Simulation summary

| Compound | Space group | Case | Method | Remark | Result | experiment |
|---|---|---|---|---|---|---|
| Ga5AlN6 | Cm | under biaxial strain of +3% in the (001) plane | PET-OMAD-S+D3(BJ) (machine-learned potential) | - | strain energy E_s 20.37 meV atom⁻¹; direction-averaged in-plane stress σ_ip (positive for tension) 9.506 GPa | - |
| NiAl4 | I4/mmm | - | LDA | - | density of states within about 0.2 eV of the Fermi energy 0.344 states/eV per atom | - |
| Sr2Si | Fm-3m | on the lattice of Ca2Si | HSE06 | - | calculated minimum direct band gap 0.470 eV | - |
| BeCdZn6S8 | P-42m | - | r²SCAN | doubtful: it includes the strain energy of another functional's geometry | formation energy per atom -0.97 eV per atom | - |
| ordered ZnS0.6Se0.2Te0.2 | Imm2 | - | PBEsol | - | volume per atom 21.5 Å^3/atom | - |
| CsO3Cl | Pnma | - | PET-OMat-S (machine-learned potential) | - | volume per atom 24.3 Å^3/atom | CsO3Cl (R3m): volume = 19.67 Å³/atom (298 K, diffraction) |
| ordered Ta0.5Nb0.5P | Imm2 | - | LDA | - | unit cell dimension a 3.296 angstrom; lattice parameter b 3.308 angstrom; c 11.24 angstrom; calculated density 9.100 g/cm3; average nearest-neighbor distance 2.504 angstrom | - |
| Ga2AlSb3 | Imm2 | - | PBEsol | - | volume per atom 28.8 Å^3/atom | - |
| Sc3RuC4 | Immm | under biaxial strain of -2% in the (001) plane | PET-MAD-S 1.6 (machine-learned potential) | - | strain energy E_s 10.36 meV atom⁻¹; direction-averaged in-plane stress σ_ip (positive for tension) -7.513 GPa | - |
| LaYAl2O6 | I-42m | -3% axial strain in the [001] direction | r²SCAN | - | volume per atom 10.4 Å^3/atom | - |
| Heusler MgNi2In | Fm-3m | -0.75% biaxial strain in the (001) plane | r²SCAN | doubtful: it includes the strain energy of another functional's geometry | strain energy E_s -0.857 meV atom⁻¹ | - |
| Tl2PdCl4 | P4/mmm | - | MACE-MPA-0 (machine-learned potential) | - | formation energy per atom -0.95 eV per atom | - |
| InGaAlSb3 | Imm2 | +1% [001] uniaxial strain, lateral dimensions fixed | PET-MAD-S 1.6 (machine-learned potential) | without LO-TO splitting | highest optical phonon frequency at Γ 314 cm⁻¹ | - |
| KGdSeTe | R3m | - | MACE-MPA-0+D3(BJ) (machine-learned potential) | - | compression modulus 32 GPa | - |
| PbZnS2 | I4/mcm | - | r²SCAN | - | volume per atom 21.0 Å^3/atom | - |
| Sb2Si2O7 | Fd-3m | - | PBEsol | - | CBM effective mass 0.38 m₀ | - |
| BiPTe2 | P3m1 | - | MACE-MPA-0+D3(BJ) (machine-learned potential) | - | lowest Γ-point phonon frequency excluding acoustic modes (imaginary reported as negative) 21.61 cm⁻¹ | - |
| Hg4GeS6 | Cc | under biaxial strain of +1.5% in the (001) plane | rSCAN | - | calculated minimum direct band gap 0.594 eV | - |
| ordered AlAs0.5Sb0.5 | R3m | under biaxial strain of +1% in the (0001) plane | HSE06@PBE | - | calculated minimum direct band gap 1.010 eV | - |
| ferroelectric LiNbO3 | - | - | PBEsol | - | hole effective mass (harmonic mean over directions) 1.858 m₀ | - |
| HfZrTe2Se2 | - | sheet, +0.8% biaxial strain in its plane | PBE | - | average nearest-neighbor distance 2.756 angstrom; height difference Δz between the highest and lowest atoms 3.367 angstrom; minimum distance from Te to its nearest neighbors 2.917 angstrom; maximum first-shell bond length around tellurium 2.937 angstrom | - |
| Bi2TeI2 | - | two-dimensional (2D) nanosheet | HSE06 | doubtful: this k-mesh is coarse for a metal | E_vac − E_F 4.53 eV | - |
| Cu8O3S | P-42m | -2% uniaxial strain along [110] | PBEsol | - | CBM effective mass 0.36 m₀ | - |
| Y2Mn2O7 | Fd-3m | -1.5% axial strain in the [001] direction | PET-OMat-S+D3(BJ) (machine-learned potential) | - | volume per atom 11.2 Å^3/atom | unstrained Y2Mn2O7 (Fd-3m): volume = 11.06 Å³/atom (298 K, diffraction) |
| Sr4WFe3O12 | P4/mmm | - | MS2 | - | density of states within about 0.4 eV of the Fermi energy 0.278 states/eV per atom; spin polarisation of the electronic states near the Fermi level -87.08 %; largest on-site spin moment 1.232 μB | - |
| AlB3N2P2 | Imm2 | - | PBE+D3(BJ) | - | lowest Γ-point phonon frequency excluding acoustic modes (imaginary reported as negative) -38.21 cm⁻¹; ε_∞ (isotropic average) 7.534; orientationally averaged refractive index in the long-wavelength limit 2.745 | - |
| HfTa2NbN4 | P-6m2 | +3.6% (0001) biaxial strain, out-of-plane dimension fixed | PBEsol | - | average nearest-neighbor distance 2.243 angstrom; minimum distance from N to its nearest neighbors 2.223 angstrom; maximum first-shell bond length around nitrogen 2.287 angstrom | - |
| Cu2Sb | P4/nmm | under biaxial strain of -1.5% in the (001) plane | LDA | - | density of states within about 0.2 eV of the Fermi energy 0.281 states/eV per atom; strain energy E_s 3.676 meV atom⁻¹; direction-averaged in-plane stress σ_ip (positive for tension) -2.641 GPa | - |
| O3-NaScO2 | - | +4.5% (0001) biaxial strain, out-of-plane dimension fixed | PBEsol | - | calculated minimum direct band gap 4.355 eV | - |
| ordered SnS1.5Se0.5 | - | two-dimensional (2D) nanosheet | PBEsol | doubtful | EA 5.19 eV | - |
| ordered Zr0.25Ti0.75Si2 | Pmm2 | - | PBEsol | - | volume per atom 14.5 Å^3/atom | - |
| Cd2Hg2ZnS5 | Imm2 | - | r2SCAN0 | - | calculated electronic band gap 2.37 eV | - |